Simulation summary

| Crystal | Symmetry | Case | experimental value | Method | Remark | Result |
|---|---|---|---|---|---|---|
| Tl₂Ba₂₁F₄₈ | Cmmm | - | - | r2SCAN meta-GGA | - | heat of formation -3.92 eV atom⁻¹ |
| K₂NaSc₉In₆Se₁₈ | Cmcm | - | - | r²SCAN+rVV10 | - | heat of formation -1.53 eV atom⁻¹ |
| K2CuCl3 | Pnma | - | - | derived from HSE06, and from the study of self-trapping (r²SCAN+rVV10, with the carrier's self-interaction removed) | - | calculated Eg − STH level depth 3.07 eV |
| Ta2Ru3Zn2 | I4/mmm | - | - | r2SCAN meta-GGA | - | volume per atom 14.8 Å³ per atom |
| Zr₅N₆ | P-3m1 | compare: mixture | - | LDA against the same mixture relaxed again | - | LDA energy relative to the mixture of competing phases 63 meV per atom |
| NiCu2Zn2 | I4/mmm | - | - | r2SCAN meta-GGA | - | calculated band-gap energy 0.00 eV |
| Ag₂CuReO₄Te | P2₁2₁2₁ | - | - | HSE06 hybrid DFT | - | calculated band-gap energy 2.42 eV |
| ScAlGeO₅ | Pbam | (0 2 1) face | - | r2SCAN meta-GGA | - | surface energy γ 1.33 J m⁻² |
| Th₂O₃Te | P4/nmm | compare: mixture | - | LDA against the same mixture relaxed again | - | LDA energy relative to the mixture of competing phases 14 meV per atom |
| TaNb₂O₄(PO₄)₂F | P2₁/c | - | - | r²SCAN+rVV10 | - | rigidity modulus 59 GPa; Young's modulus E 138 GPa |
| tantala (Ta₂O₅) | Pm-3m | - | Ta2O5 (Amm2): band gap 4.0 eV (powder, diffuse reflectance); Ta2O5 (phase not stated): band gap 3.9 eV, density 8.2 g/cm³ (printed as specific gravity) | HSE06 hybrid DFT | - | calculated minimum direct band gap 3.81 eV; calculated band gap with SOC 3.79 eV; theoretical density 3.31 g/cm3; energy above the lowest-energy combination of other phases 210 meV per atom |
| NiZn₃ | Pm-3m | (1 1 1) face | - | r2SCAN meta-GGA | on (111), nearest to Ni | activation barrier Ea for dissociative adsorption of H₂S(g) calculated with the r2SCAN functional 0.10 eV; r²SCAN barrier height ΔE‡ for dissociating adsorbed H₂S 0.22 eV; H₂S dissociation TS energy (r2SCAN) 0.1 eV; dissociative chemisorption energy of H₂S with fragments on neighbouring sites at the r²SCAN level -0.82 eV |